MnCo₅P (space group P4/mmm) | HSE06 | calculated band gap Eg: 0.00 eV
D022 TaNi3 (space group I4/mmm) | LAK | mean atomic volume: 12.6 Å^3/atom [observed: volume = 12.26 Å³/atom (diffraction)]
TaZr₂TiN₄ (space group Pmm2) | r2SCAN | EPC constant λ: 0.554 | electron mean free path at 300 K: 5.091 nm
Ti₄C₃ (space group R3m), in the Mo₄C₃ lattice | PBEsol | near-Fermi-level density of states (DOS, window half-width ≈ 0.2 eV): 0.455 states/eV per atom